{"formula": "SrAgSF", "sg": "P4/nmm, #129", "case": "uniaxial [001] strain of -3.6%, laterally clamped", "xc": "PBEsol+D3(BJ)", "strain energy [meV atom⁻¹]": 7.007, "uniaxial stress σ (positive in tension) [GPa]": -3.667}
{"formula": "NbMoN2", "sg": "P-3m1, #164", "case": "uniaxially strained by +2% along [0001]", "xc": "PBE", "DOS within ~0.2 eV of E_F [states/eV per atom]": 0.416, "strain energy [meV atom⁻¹]": 8.515, "uniaxial stress σ (positive in tension) [GPa]": 13.24}
{"formula": "Ge3Hf3N8", "sg": "Pm, #6", "xc": "PBEsol", "remark": "doubtful", "directional harmonic mean hole mass ⟨1/m_h*⟩⁻¹ [m0]": 2.380}
{"formula": "SbFeO2F2", "sg": "C2/c, #15", "case": "under an applied pressure of 2 GPa", "xc": "r2SCAN", "cell volume per atom [Å3/atom]": 12.7, "experimental value": "SbFeO2F2 (C2/c) at ambient pressure: volume = 13.15 Å³/atom (293 K, diffraction)"}
{"formula": "BiSbSeTe2", "case": "sheet, +1.5% uniaxial strain in its plane, at right angles to a shortest lattice vector", "xc": "PW91", "CBM effective mass [m0]": 0.10}
{"formula": "rock-salt ScN", "sg": "Fm-3m", "case": "+4.5% biaxial strain in the (001) plane", "xc": "PBE", "cell volume per atom [Å3/atom]": 12.3, "experimental value": "unstrained ScN (Fm-3m): volume = 10.94 Å³/atom (diffraction)"}
{"formula": "ordered In0.2Ga0.8As", "sg": "I-4m2, #119", "case": "-3% (110) biaxial strain", "xc": "SevenNet-l3i5 (machine-learned potential)", "cell volume per atom [Å3/atom]": 24.1}
{"formula": "CdZn2O3", "sg": "Cm, #8", "case": "+3.6% (001) biaxial strain", "xc": "PBEsol", "strain energy [meV atom⁻¹]": 18.43, "average in-plane stress (σ_xx + σ_yy)/2 (tensile > 0) [GPa]": 6.286}
{"formula": "TiZn2", "sg": "Fd-3m", "case": "started as Fd-3m", "xc": "PBE", "remark": "doubtful: it includes the strain energy of another functional's geometry", "formation energy [eV/atom]": -0.18}
{"formula": "zinc-blende MgO", "case": "cell parameters taken from ZnO", "xc": "LDA", "bulk modulus B [GPa]": 139, "experimental value": "unstrained MgO (periclase, Fm-3m): bulk modulus = 160.3 GPa"}
{"formula": "zinc-blende GaBi", "case": "-3% (110) biaxial strain", "xc": "revPBE", "DOS within ~0.2 eV of E_F [states/eV per atom]": 0.111, "strain energy [meV atom⁻¹]": 13.22, "average in-plane stress (σ_xx + σ_yy)/2 (tensile > 0) [GPa]": -2.136}
{"formula": "Sc2YAlAs4", "sg": "Pmmm, #47", "case": "under an applied pressure of 5 GPa", "xc": "LDA", "DOS within ~0.2 eV of E_F [states/eV per atom]": 0.130}